First-principles data

- Ni9GaGe2 (I4/mmm), I4/mmm order with 67% unlike pairs: DFT (r2SCAN) calculated density 9.306 g/cm³, average nearest-neighbor distance ⟨d$_{NN}$⟩ 2.497 Å, lattice parameter a 5.000 Å, lattice parameter c 21.22 Å
- Pd$_{2}$Pt$_{2}$La$_{2}$P$_{3}$ (I$\bar{4}$m2, tetragonal): HSE12s calculated band gap 0.00 eV
- PdS$_{2}$F$_{6}$ (P$\bar{1}$, triclinic): hybrid DFT (HSE06) calculated minimum vertical band gap 3.627 eV
- ZrPt (Pm$\bar{3}$m, cubic): TPSS density of electronic states g(E) within roughly 0.2 eV on either side of the Fermi level 1.054 states/eV per atom, Fermi-surface average of v$_{F}$ 5.465 10⁵ m/s
- Ni$_{2}$Cu$_{2}$RhTa (Imm2, orthorhombic): revTPSS density of electronic states g(E) within roughly 0.2 eV on either side of the Fermi level 0.675 states/eV per atom
- CaGe4O9 (C2), +1% biaxial strain in the (010) plane: GW (G₀W₀@r²SCAN) calculated minimum vertical band gap 5.700 eV
- C$_{13}$H$_{10}$N$_{4}$O$_{5}$ (C2, monoclinic): r²SCAN+D3(BJ)-ATM calculated band gap 2.05 eV
- NiAs-type ScTe (P63/mmc): DFT (r2SCAN) atomic volume 25.7 Å3/atom
- UFe4Si4 (I4/m), +3.6% biaxial strain in the (001) plane, other dimensions held: DFT (PBEsol) (remark: not the ground state) average nearest-neighbor distance ⟨d$_{NN}$⟩ 2.375 Å, smallest first-neighbour distance of uranium 3.155 Å, distance from uranium to the furthest atom in its first coordination sphere 3.277 Å
- LuF$_{3}$ (P6$_{3}$/m, hexagonal), in the NpF$_{3}$ lattice: PBEsol+SOC calculated band gap 6.63 eV
- ordered Cd$_{0.25}$Hg$_{0.75}$S (P$\bar{4}$3m, cubic), biaxially strained by +1.5% in the (110) plane: MACE-MPA-0+D3(BJ) (machine-learned potential) energy difference ΔE with respect to the unstrained lattice 2.807 meV/atom, avg. in-plane stress (+ = tension) 1.163 GPa
- Ag$_{6}$TaMg (P4/mmm, tetragonal): DFT (r2SCAN) (remark: without LO-TO splitting) highest-frequency Γ mode without LO–TO splitting 215 cm⁻¹
- Cu$_{3}$RuNi (Imm2, orthorhombic), +3.38% shear, axes [010] and [100]: DFT (r2SCAN) calculated band gap 0.00 eV
- NaAlTe2 (I-42d), on the lattice of AgAlTe2: hybrid DFT (HSE06) calculated minimum vertical band gap 3.558 eV
- Sn$_{3}$In$_{3}$Ag$_{4}$ (P3m1, trigonal): hybrid DFT (HSE06) density of electronic states g(E) within roughly 0.2 eV on either side of the Fermi level 0.263 states/eV per atom
- Mn2Ge (P63/mmc), -3% uniaxial strain along [0001]: DFT (LDA) net spin moment 0.92 μB per atom
- hexagonal Fe$_{3}$Ge, (0001) plane strained biaxially by -3.6%, remaining dimensions unchanged: DFT (PBEsol) density of electronic states g(E) within roughly 0.2 eV on either side of the Fermi level 1.085 states/eV per atom, spin polarization P close to the Fermi level -3.93 %, largest on-site spin moment 1.722 μ_B, MCA energy (positive for easy-axis anisotropy) 0.114 meV/atom, uniaxial magnetocrystalline anisotropy constant K$_{u}$ (positive for easy axis) 1.706 MJ/m³, orbital contribution to the magnetic moment of the most magnetic element 0.045 μ_B [measured: unstrained Fe3Ge (hexagonal kagome, Mn3Sn type, P63/mmc): ordered moment 2 μB (for Fe)]
- ZnLaCa (I4mm, tetragonal): DFT (PBEsol) formation energy -0.15 eV atom⁻¹
- PtTi$_{2}$Hf (Ama2, orthorhombic): MACE-MPA-0 (machine-learned potential) (remark: without LO-TO splitting) highest-frequency Γ mode without LO–TO splitting 251 cm⁻¹
- CaRb$_{2}$Se$_{2}$O$_{8}$ (R$\bar{3}$m, rhombohedral), in the Rb$_{2}$PbSe$_{2}$O$_{8}$ lattice: hybrid DFT (HSE06) C$_{33}$ 45.31 GPa, C$_{44}$ 12.47 GPa, Poisson's ratio (Voigt–Reuss–Hill average) 0.282, aggregate compressional wave velocity V$_{P}$ 3.518 km s⁻¹, shear sound speed (polycrystalline) 1.938 km s⁻¹, elastic-constant Debye temperature T$_{D}$ 251.2 K
- B$_{7}$As$_{3}$Sb$_{4}$ (R3, rhombohedral), biaxially strained by -3.6% in the (0001) plane: mTASK average electron effective mass 0.30 m_e
- Ge$_{3}$H$_{10}$Cl$_{2}$N$_{2}$O$_{4}$ (P$\bar{1}$, triclinic): rVV10 atomic volume 12.5 Å3/atom
- Al$_{6}$Ga$_{2}$Mn (P$\bar{6}$2m, hexagonal), -2% uniaxial deformation along [0001]: BLYP density of electronic states g(E) within roughly 0.2 eV on either side of the Fermi level 0.297 states/eV per atom
- L12 AlPt$_{3}$, biaxially strained by -1% in the (111) plane: optB88-vdW calculated band gap 0.00 eV
- InFe$_{6}$Si (R$\bar{3}$m, rhombohedral), non-spin-polarized: DFT (LDA) density of electronic states g(E) within roughly 0.2 eV on either side of the Fermi level 1.968 states/eV per atom, ΔE relative to the FM-initialized calculation 118.9 meV per Fe atom
- ZnSc2O (R-3m): DFT (LDA) (remark: without LO-TO splitting) highest-frequency Γ mode without LO–TO splitting 451 cm⁻¹
- PtTiGe (P4$_{2}$/mmc, tetragonal): PET-OMat-S (machine-learned potential) atomic volume 18.3 Å3/atom
- CrMgRbCsH$_{6}$ (P3m1, trigonal), ↑↓↑↓ spin stacking of (0001) planes: DFT (PBEsol) net spin moment 0.00 μB per atom
- CsGeSbI$_{6}$ (P312, trigonal): DFT (PBEsol) C$_{33}$ 9.68 GPa, C$_{44}$ 4.11 GPa, Poisson's ratio (Voigt–Reuss–Hill average) 0.346, aggregate compressional wave velocity V$_{P}$ 1.865 km s⁻¹, shear sound speed (polycrystalline) 0.904 km s⁻¹, elastic-constant Debye temperature T$_{D}$ 83.01 K
- PdPtFe$_{6}$ (Fm$\bar{3}$m, cubic): v2-sregTM net spin moment 2.09 μB per atom
- HfSiC$_{2}$ (R3m, rhombohedral), +2.25% [0001] uniaxial strain, lateral dimensions fixed: hybrid DFT (HSE06) calculated minimum vertical band gap 1.625 eV, median of the optical transition energies 5.403 eV
- TaWFe4 (P-3m1): DFT (r2SCAN) calculated band gap 0.00 eV